Computed values

In the lab, CCuNS (Pbca) shows a volume of 16.53 Å³/atom (diffraction). Calculations on 2H β-CCuNS with BEEF-vdW yield a volume of 18 Å3/atom.

With r2SCAN, we obtain for MoS₆TaV₂ (R3, rhombohedral) (under an applied pressure of 5 GPa) a volume of 16 Å3/atom.

With PBEsol, we obtain for AlCu₄Sn (F4̄3m, cubic) a volume of 14 Å3/atom.

Calculations on Cd₂S₂SeZn (Imm2, orthorhombic) with vdW-DF2 yield a volume of 27 Å3/atom.